MACE-MPA-0 (machine-learned potential) run on silver cadmium bismuth oxide (Ag₃Cd₂BiO₆) (C2/m, No. 12), (010)-plane biaxial strain: -1% (remark: without LO-TO splitting) finished: top zone-centre optical mode = 528 cm^-1
PET-MAD-S 1.6 (machine-learned potential) run on ScBiS2 (P1) (remark: doubtful; without LO-TO splitting) finished: top zone-centre optical mode = 332 cm^-1
DFT-PBEsol run on TiAgZn₂ intermetallic (Fm3̄m, No. 225), cell parameters taken from ZrAgZn₂ (remark: without LO-TO splitting) finished: top zone-centre optical mode = 205 cm^-1
DFT-PBEsol run on cobalt bismuth oxide (CoBi₂O₆) (P3̄1m, No. 162), uniaxial strain ε = +2.4% along [0001] (remark: doubtful: the cells may be in different spin or electronic states, so their differences needn't come from the stated change; without LO-TO splitting) finished: top zone-centre optical mode = 475 cm^-1
DFT-PBEsol run on TiVZn₄ intermetallic (F4̄3m, No. 216) (remark: not the ground state; without LO-TO splitting) finished: top zone-centre optical mode = 354 cm^-1
DFT-HSE06 run on SSc₂Se₃Y₂ (Pm, No. 6) (remark: without LO-TO splitting) finished: top zone-centre optical mode = 330 cm^-1
DFT-r2SCAN run on Y₆InAgZn₄ intermetallic (I4/mmm, No. 139) (remark: without LO-TO splitting) finished: top zone-centre optical mode = 176 cm^-1
DFT-PBEsol run on AlAs₂Ga₂N (Imm2, No. 44) (remark: without LO-TO splitting) finished: top zone-centre optical mode = 484 cm^-1
DFT-HSE06 run on AlGa₃N₃P (P3m1, No. 156) (remark: without LO-TO splitting) finished: top zone-centre optical mode = 737 cm^-1
DFT-PBEsol run on Cd₂HgSTe₂ (Imm2, No. 44) (remark: without LO-TO splitting) finished: top zone-centre optical mode = 236 cm^-1
DFT-PBEsol run on SnPb3S3Se (Pmmm) (remark: without LO-TO splitting) finished: top zone-centre optical mode = 201 cm^-1
DFT (LDA) run on MoSi2-type Ti2Pd (I4/mmm), -2.25% uniaxial strain along [100] (remark: without LO-TO splitting) finished: top zone-centre optical mode = 323 cm^-1
MACE-MPA-0 (machine-learned potential) run on titanium zinc indium phosphide (Ti₄ZnInP₂) (P6̄m2, No. 187) (remark: without LO-TO splitting) finished: top zone-centre optical mode = 397 cm^-1
PET-MAD-S 1.6 (machine-learned potential) run on Pb2Cd2SeSTe2 (Pm) (remark: without LO-TO splitting) finished: top zone-centre optical mode = 193 cm^-1
HSE12s run on lanthanum tin antimonide (LaSn₂Sb) (P4/mmm, No. 123) (remark: without LO-TO splitting) finished: top zone-centre optical mode = 141 cm^-1
SevenNet-0 (machine-learned potential) run on MgHgIn2F10 (P-1) (remark: without LO-TO splitting) finished: top zone-centre optical mode = 536 cm^-1
Stillinger-Weber (force field) run on cadmium mercury telluride (Cd₃Hg₂Te₅) (R3m, No. 160) (remark: without LO-TO splitting) finished: top zone-centre optical mode = 202 cm^-1
rVV10 run on indium gallium telluride (InGaTe₃) (Cmc2₁, No. 36) (remark: without LO-TO splitting) finished: top zone-centre optical mode = 209 cm^-1
GFN1-xTB (tight binding) run on AsGaIn₄P₄ (I4̄m2, No. 119) (remark: without LO-TO splitting) finished: top zone-centre optical mode = 362 cm^-1
DFT-r2SCAN run on wurtzite-derived Mg₂N₃Sb (Cmc2₁, No. 36), uniaxial strain ε = -1.6% along [001] (remark: without LO-TO splitting) finished: top zone-centre optical mode = 752 cm^-1
DFT-PBEsol run on cubic spinel Ga₂O₄Zn, uniaxially strained by +3% along [110], zero transverse strain (remark: without LO-TO splitting) finished: top zone-centre optical mode = 655 cm^-1 [measured: unstrained Ga2O4Zn (Fd-3m): highest zone-centre phonon 706 cm⁻¹ (powder, Raman)]
DFT-PBEsol run on Ti₃Pt intermetallic (Pm3̄n, No. 223), (111)-plane biaxial strain: +1% (remark: without LO-TO splitting) finished: top zone-centre optical mode = 309 cm^-1
SevenNet-0 (machine-learned potential) run on AlBiCu₂OSe₃ (P1, No. 1) (remark: without LO-TO splitting) finished: top zone-centre optical mode = 672 cm^-1
DFT-PBEsol run on chalcopyrite As₂GeMg (remark: without LO-TO splitting) finished: top zone-centre optical mode = 289 cm^-1